{"compound": "rock-salt LaSb", "space_group": "Fm-3m", "method": "PBE+D3(BJ)", "average volume per atom [Å³ per atom]": 33.7, "measured": "volume 34.17 Å³/atom (diffraction)"}
{"compound": "TaTiMoP3", "space_group": "P3m1", "method": "DFT (PBEsol)", "average volume per atom [Å³ per atom]": 14.8}
{"compound": "Ag3In", "space_group": "Pmm2", "method": "DFT (PBEsol)", "average volume per atom [Å³ per atom]": 17.8, "measured": "Ag3In (Pm-3m): volume 17.79 Å³/atom (diffraction)"}
{"compound": "SrZn2Sb2", "space_group": "P-3m1", "system": "+3% biaxial strain in the (0001) plane", "method": "DFT (PBEsol)", "average volume per atom [Å³ per atom]": 27.4, "measured": "unstrained SrZn2Sb2 (P-3m1): volume 27.06 Å³/atom (diffraction)"}
{"compound": "alpha-NiS", "space_group": "P63/mmc", "system": "-2.4% uniaxial strain along [1-100]", "method": "DFT (PBEsol)", "average volume per atom [Å³ per atom]": 12.7, "measured": "unstrained NiS (P63/mmc): volume 13.71 Å³/atom (300 K, diffraction)"}
{"compound": "CuAu-ordered GaP0.5As0.5", "space_group": "P-4m2, no. 115", "method": "GFN1-xTB (tight binding)", "average volume per atom [Å³ per atom]": 23.2}
{"compound": "fluorite-type CoSi2", "space_group": "Fm-3m", "system": "at 2 GPa", "method": "DFT (PBEsol)", "average volume per atom [Å³ per atom]": 12.4, "measured": "CoSi2 (Fm-3m) at ambient pressure: volume 12.87 Å³/atom (diffraction)"}
{"compound": "NiSc", "space_group": "Pm-3m, no. 221", "method": "r2SCAN+rVV10", "average volume per atom [Å³ per atom]": 15.5, "measured": "volume 15.94 Å³/atom (diffraction)"}
{"compound": "rock-salt ScSb", "space_group": "Fm-3m", "method": "DFT (PBE)", "average volume per atom [Å³ per atom]": 25.7, "measured": "volume 25.14 Å³/atom (diffraction)"}
{"compound": "rock-salt silver bromide", "system": "under 6 GPa pressure", "method": "PBE+D3(BJ)", "average volume per atom [Å³ per atom]": 21.6, "measured": "AgBr (Fm-3m) at ambient pressure: volume 24.04 Å³/atom (diffraction)"}
{"compound": "dolomite (MgCaC2O6)", "system": "under 4 GPa pressure", "method": "RPBE", "average volume per atom [Å³ per atom]": 11.0, "measured": "MgCaC2O6 (R-3) at ambient pressure: volume 10.71 Å³/atom (diffraction)"}
{"compound": "ordered Mg0.5Hg0.5O", "space_group": "P-4m2, no. 115", "method": "DFT (PBEsol)", "average volume per atom [Å³ per atom]": 14.5}